mBEEF predicts that HfWNbC3 (P3m1, trigonal) has a formation energy of -0.47 eV per atom. r2SCAN+rVV10 gives W2Mo2SSe7 (P3m1) (+1% biaxial strain in the (0001) plane) a strain normal to the (0001) plane of -0.452 %. GAM predicts that MgHg3S4 (R3m, rhombohedral) (ε_biax = +1.5% in the (11-20) plane) has a volume of 27.2 Å³ per atom. DD-r2SCANH gives Sr3Nb2O8 (R-3m, rhombohedral) a calculated band gap of 7.14 eV. PBEsol gives TiSi2O6 (C2) a volume of 14.7 Å³ per atom. PBEsol gives Sr2P2O5 (Immm) a volume of 19.4 Å³ per atom. LDA gives C12H6Se6 (C2/c, monoclinic) (at 2 gigapascals) a volume of 12.6 Å³ per atom. In experiments on C12H6Se6 (C2/c) at ambient pressure, the volume is 16.01 Å³/atom (295 K, diffraction). PBEsol predicts that MgIrSn2 (Cmcm) (+3% uniaxial strain along [001], other dimensions held) has a density of states within about 0.2 eV of the Fermi level of 0.299 states/eV per atom, an energy relative to the unstrained cell of 9.378 meV/atom and a uniaxial stress, positive in tension of 4.927 GPa. PBEsol gives TaCo2Ni (I-4m2) (+3% shear strain between [100] and [001]) a density of states within about 0.2 eV of the Fermi level of 0.823 states/eV per atom, a mean Fermi velocity of 2.294 10⁵ m/s, a spin polarisation near the Fermi level of -45.87 %, a largest spin moment on one atom of 0.899 μB, an energy relative to the unstrained cell of 4.943 meV/atom and a shear stress of 4.457 GPa. MACE-MPA-0 (machine-learned potential) gives Cs2LuInI6 (P4/mmm, tetragonal) a volume of 49.5 Å³ per atom. HSE06 predicts that Zr6FeMg5 (Immm) has a density of states within about 0.4 eV of the Fermi level of 0.541 states/eV per atom. LDA gives InGaTeS (Pm, monoclinic) (Pm chemical order, 100% hetero-pairs) a calculated band gap of 0.42 eV. PBEsol gives In2MnHf2S6 (C2/m, monoclinic) a net magnetic moment of 0.45 μB per atom. HSE06 gives CsIn3 (I-4m2, tetragonal) (uniaxial [001] strain of -0.5%) a calculated band gap of 0.23 eV. MACE-MPA-0 (machine-learned potential) predicts that MgCd3S4 (P-4m2, tetragonal) has a volume of 25.5 Å³ per atom. LDA (VWN) gives Hf4BC3 (Pm-3m, cubic) a density of states within about 0.2 eV of the Fermi level of 0.257 states/eV per atom. rVV10 gives Ag2CoNiAl4 (P4mm, tetragonal) (remark: doubtful: it includes the strain energy of another functional's geometry) a formation energy of -0.30 eV per atom. r2SCAN predicts that Al5N3PAs (Imm2) (-0.5% biaxial strain in the (010) plane) has a volume of 14.0 Å³ per atom. r2SCAN predicts that ZrPt3Ge2Si2 (Pm, monoclinic) has a bulk modulus of 142 GPa. mBEEF predicts that CaWS4 (P2/c) has a hole mass (harmonic mean over directions) of 0.676 m_e. GFN1-xTB (tight binding) predicts that ZrTi7N4 (Amm2, orthorhombic) (uniaxial ε_[100] = +2.4%, ε⊥ = 0) has an energy relative to the unstrained cell of 7.443 meV/atom and a uniaxial stress, positive in tension of 6.471 GPa. r2SCAN gives Pb6Se5S (P-62m, hexagonal) a calculated band gap of 0.15 eV. WC gives BaAg2SiTe3Se (Cmm2, orthorhombic) a formation energy of -0.52 eV per atom. MS-B86bl predicts that InCrO2 (C2/m) (+1.5% biaxial strain in the (010) plane) has a net magnetic moment of 0.00 μB per atom. r2SCAN+rVV10 predicts that AuRh7 (Fm-3m, cubic) has a density of states within about 0.2 eV of the Fermi level of 1.566 states/eV per atom. PBEsol gives WAu5Pd2 (Fmmm) a density of states within about 0.2 eV of the Fermi level of 0.696 states/eV per atom. PBEsol predicts that K4NaLiB2P4 (Cm, monoclinic) (at 1 gigapascals) has a volume of 24.1 Å³ per atom. PBEsol+D3(BJ) predicts that Ag6SbPSe6 (R3, rhombohedral) has a calculated band gap of 0.76 eV. vdW-DF3-opt1 gives Y2ScInN4 (Fmmm, orthorhombic) (remark: doubtful: it includes the strain energy of another functional's geometry) an energy relative to the Pmmm order of -17.39 meV/atom. r2SCAN predicts that K2TiBr4I2 (C2/m, monoclinic) (at 6 gigapascals) (remark: doubtful) has a mean electron effective mass of 1.20 electron masses. SevenNet-l3i5 (machine-learned potential) gives W5S6 (P-31c, trigonal) (remark: without LO-TO splitting) a highest zone-center phonon frequency of 476 cm⁻¹. HSE06 predicts that Y4Pt3Ga (Pmm2, orthorhombic) (+2% equibiaxial strain in (001), other strain components zero) has a calculated band gap of 0.00 eV.